Computed values

crystal, space group, measured, method, remark, result
monoclinic GaZr6N3(100) surface, P21/m, -, r2SCAN, -, surface energy 1.76 J/m²
tetragonal La2Y2O, P4/mmm, -, r²SCAN+rVV10, -, bulk modulus 56 GPa
rhombohedral Ba4SnRu3O12, R-3m, -, HSE06, -, calculated least direct gap 1.58 eV
hexagonal LaSi2, P6/mmm, -, r2SCAN, -, shear modulus 23 GPa; Young's modulus 64 GPa
cubic Th3CoCd3(111) surface, Fd-3m, -, r2SCAN, "on the ThCd side of (111), next to Th", energy of H2's fragments side by side in r2SCAN -1.40 eV
triclinic Ba24TiMo7O48, P1, -, r2SCAN, -, bulk modulus 91 GPa
orthorhombic Mn5Ir(131) surface, Cmmm, -, r2SCAN, -, work function 4.65 eV
tetragonal InAlP2(100) surface, P-4m2, -, r2SCAN, -, surface energy 0.87 J/m²
m-LaVO4, -, "optical gap 3.4 eV (roughly, from a Tauc plot that assumes an indirect gap, at room temperature, by diffuse reflectance, on a polycrystal)", HSE06, -, calculated band gap 5.27 eV
orthorhombic TiPt2Cu, Pmmn, -, r2SCAN, -, volume 14.3 Å³ per atom
cubic VW3, Fm-3m, -, PBEsol, -, density 16.69 g/cm³; energy above competing phases -1 meV/atom; states at Fermi level 0.43 per eV per atom
orthorhombic LaCrO3, -, "ordered moment 2.8 μB (perovskite, for Cr)", r²SCAN+rVV10, -, largest atomic moment 2.31 μB; magnetisation 0.00 T; lead of parallel spins over the best other order -86 meV per magnetic atom